## MgCrTi(PO₄)₃ [R3c]
r2SCAN+U+rVV10 results
remark: the magnetic order is undecided
largest atomic moment: 2.38 μB
magnetisation: 0.16 T
lead of parallel spins over the best other order: 0.0 meV per magnetic atom

## CaTm₂Se₄ [Pnma]
HSE06 results
remark: 4f levels left out
theoretical band gap: 1.98 eV

## Zr₂TiSnO₈ [P2]
r2SCAN results
shear modulus: 75 GPa
Young's modulus: 199 GPa

## Hf3Ru3GeAs2 [P-62m], (11-21) surface, slab: large
RPBE results
adsorption energy of F by RPBE: -1.87 eV

## LaZn₄ [Cmcm]
r2SCAN results
density: 6.96 g/cm³
energy above competing phases: -15 meV/atom
cohesive energy: 2.33 eV/atom
states at Fermi level: 0.51 per eV per atom

## pyrochlore La₂Hf₂O₇
G₀W₀@r2SCAN (with r2SCAN's spin-orbit coupling added) results
theoretical least direct gap by G0W0 with spin-orbit coupling: 6.40 eV
theoretical excess of the least direct gap over the band gap by G0W0 with spin-orbit coupling: 0.00 eV

## LiAlSe₂ [I4̄2d]
r2SCAN+rVV10 results
density: 3.48 g/cm³
energy above competing phases: -92 meV/atom
cohesive energy: 3.94 eV/atom

## Hf2CoGe2 [C2/m], (20-1) surface
the study of adsorption in HSE06 (starting from r2SCAN's structures) results
adsorption energy of O by HSE06: -1.656 eV

## Ca₁₂Fe₃Al₄Zr₈SbSi₄O₄₈ [C2]
r2SCAN+U results
formation energy: -3.31 eV/atom

## NiPdSi2 [P21/m], interstitial O
r2SCAN results
binding energy of one added O atom: 0.87 eV
volume that one added O atom takes up: 8.9 Å³
change of the cell's net moment with one O atom added: 0.00 μB

## Ho₂Mn₂O₇ pyrochlore
r2SCAN+rVV10 results
remark: 4f moments left out; the magnetic order is undecided
largest atomic moment: 2.57 μB
magnetisation: 0.59 T
lead of parallel spins over the best other order: 1 meV per magnetic atom
lab value: saturation moment per atom 1.127 μB (powder, SQUID saturation magnetisation at 5 K)

## GdHg₂Sn [Fm3̄m]
r2SCAN results
volume: 24.8 Å³/atom

## Sr₂Bi₂O₅ [Pnma]
the study of doping limits (r2SCAN, against HSE06's band edges) results
p-type doping limit above the valence-band top: 0.50 eV

## TaNbTe₄ [P1]
r2SCAN+D4 results
exfoliation energy: 23.3 meV/Å²

## Cu₃Ge [P6₃/mmc]
r2SCAN results
magnetic moment: 0.00 μB/atom

## C11b TaNi₂, (110) surface plane, no spin
r2SCAN results
surface energy: 2.32 J/m2